Simulation summary

HfTaSe4 (space group P-3m1, No. 164), arsenic on the selenium site (AsSe) (next to 3 Hf), 1-in-16 replacement
functional: rev-vdW-DF2
substitution energy: 1.69 eV

ScCuTe2(11-20) (space group P3m1, No. 156), thickness t = 8.5 Å
functional: HSE03
calculated energy gap: 1.60 eV

Pt3Al (space group Pm-3m)
functional: PBEsol
volume: 14.5 Å3/atom

zinc blende ZnS (space group F-43m, No. 216), phosphorus on the sulfur site (PS), 1-in-16 replacement
functional: SevenNet-0 (machine-learned potential)
substitution energy: 1.67 eV

Ti2Pt2GeSi (space group R3m), (11-20) surface, 8.3 Å film
functional: HSE03
remark: doubtful: the step to a band edge, which was taken from another method's bands, may not hold here
electron affinity: 4.01 eV

MoNiSi(110) (space group F-43m, No. 216), thickness t = 9.9 Å
functional: AM05
average DOS within approximately ±0.2 eV of the Fermi level: 1.224 states/eV per atom
spin polarization near the Fermi level: 37.05 %
maximum local spin moment: 0.780 μB

SiGeO4 (space group C2221)
functional: PBE
remark: doubtful: it includes the strain energy of another functional's geometry
formation energy referenced to the P41212 phases of SiO2 and GeO2: 14.31 meV atom⁻¹

cubic cesium manganese fluoride (space group Pm-3m, No. 221)
functional: AM05
maximum local spin moment: 4.572 μB
experimental value: ordered moment 4.77 μB (for Mn, 10 K, neutron powder diffraction)

InGaS2 (space group R3m), sheet, 1 layer
functional: PBE+D3
calculated minimum direct band gap: 2.108 eV

TaWSSe3 (space group P3m1), neutral Ta vacancy, 24-atom cell
functional: r²SCAN+rVV10
average DOS within approximately ±0.4 eV of the Fermi level: 0.224 states/eV per atom

Cr2SbBr2I (space group Pmm2, No. 25)
functional: rev-vdW-DF2
spin polarization near the Fermi level: 83.65 %
maximum local spin moment: 3.368 μB

PtP2SnSe6 (space group C2, No. 5), nanosheet, N = 2 layers
functional: HSE06@PBE
calculated energy gap: 1.34 eV

In4Se3S (space group Pm, No. 6), nanosheet, N = 2 layers
functional: r²SCAN+D3(BJ)
average nearest-neighbor distance ⟨dNN⟩: 2.600 Å
vertical height h between the lowest and highest atoms: 13.78 Å
mean interlayer d-spacing: 8.404 Å

TaWMoP3 (space group Amm2), (010) surface, 4.9 Å film
functional: r2SCAN
remark: doubtful: it includes the strain energy of another functional's geometry
surface energy: 2.40 J m-2

C11b molybdenum disilicide(001), thickness t = 15.6 Å
functional: PBEsol
WF: 4.49 eV
experimental value: MoSi2 (I4/mmm): work function 4.73 eV

Bi3SbTe6 (space group Pm, No. 6), nanosheet, N = 2 layers
functional: HSE06@PBE
calculated energy gap: 0.93 eV

SbSn2 (space group P2, No. 3)
functional: r2SCAN
remark: doubtful: it includes the strain energy of another functional's geometry
ΔHf: 0.13 eV per atom

orthorhombic platinum silicide(100) (space group Pnma, No. 62), thickness t = 16.8 Å
functional: PBEsol
surface energy: 1.74 J m-2

TiWTaC3 (space group P3m1, No. 156)
functional: MACE-MPA-0 (machine-learned potential)
volume: 10.6 Å3/atom

ZnTlGaO4 (space group R3m, No. 160), gold on the zinc site (AuZn), 1-in-4 replacement
functional: PBEsol
substitution energy: 4.40 eV

Zr4Al3 (space group Cmmm, No. 65), neutral aluminum-on-zirconium antisite defect (AlZr) (8-fold site), in the aluminum-rich limit, using a cell of 28 atoms
functional: PET-OMAD-S (machine-learned potential)
formation energy: -0.19 eV

ZrAsBr (space group P3m1, No. 156)
functional: PET-OMAD-S+D3(BJ) (machine-learned potential)
ΔHf: -1.04 eV per atom

zirconium titanate(100) (space group I-4m2, No. 119), thickness t = 5.8 Å
functional: HSE06
ionization potential (IP): 7.60 eV

In5P3As2 (space group Cm, No. 8), neutral phosphorus monovacancy (VP) (site 1 of 2), supercell of 30 atoms
functional: PBEsol
remark: doubtful
M_tot per cell: 0.443 μB
maximum local spin moment: 0.078 μB